DFT results

Crystal  Symmetry  System  Method  Result  measured
brannerite-type manganese metavanadate (201)  C2/m, #12  -  r2SCAN+U  surface energy σ 0.7 J m⁻²  -
CoPt2Te4  C2/m, #12  -  r2SCAN+rVV10  mean atomic volume 23 Å^3/atom  -
CuNbO3  R3c, #161  -  r2SCAN+U+rVV10  mean atomic volume 11 Å^3/atom  CuNbO3 (C2/m): volume 13.54 Å³/atom (diffraction)
Ba2InF7  P4/mbm, #127  -  r2SCAN meta-GGA  total magnetic moment per atom 0.0 μ_B/atom  -
TmScS3  R3c, #161  -  r2SCAN meta-GGA  mean atomic volume 23 Å^3/atom  -
BaAgInP2  I-4m2  -  HSEsol  ΔE_f -0.6 eV/atom  -
MnGeO4  Pmma  start: r²SCAN  DFT (r2SCAN)  band gap of the r2SCAN starting point for G0W0 0.63 eV  -
Zr3O (10-11)  R-3, #148  -  r2SCAN meta-GGA  vacuum work function 3.1 eV  -
MnTiN  P4/nmm, #129  -  r2SCAN meta-GGA  maximum local moment m_max 2.98 μ_B; μ_0M_s 0.00 T; spin polarization ratio at the Fermi energy (absolute value) 0.00 %; energy change from FM to the most stable non-FM ordering -81 meV per magnetic atom  -
LiCuPO4  Pnma  -  HSE06 hybrid DFT  calculated bandgap energy 3.4 eV  -
LuFeSi2  Cmcm  -  r2SCAN meta-GGA  volumetric mass density 7.46 g cm⁻³; E_hull (compound itself excluded from the hull) 64 meV atom⁻¹; cohesive energy (E_coh) 5.12 eV/atom; DOS at E_F 0.26 per eV per atom  -
Na13Sn4TcO18  C2, #5  start: HSE06  GW (G0W0 from HSE06)  calculated bandgap energy 2.7 eV  -
Rh2WO6 (110)  P42/mnm, #136  -  r2SCAN meta-GGA  vacuum work function 5.9 eV  -
VRh2Be  Fm-3m, #225  -  DFT (PBEsol)  calculated bandgap energy 0.0 eV  -
Fe2Pd3CuAl6 (01-13)  P-3m1, #164  -  r2SCAN meta-GGA  surface energy σ 1.6 J m⁻²  -
Th4ScCoPd14  C2/m, #12  -  r2SCAN meta-GGA  mean atomic volume 18 Å^3/atom  -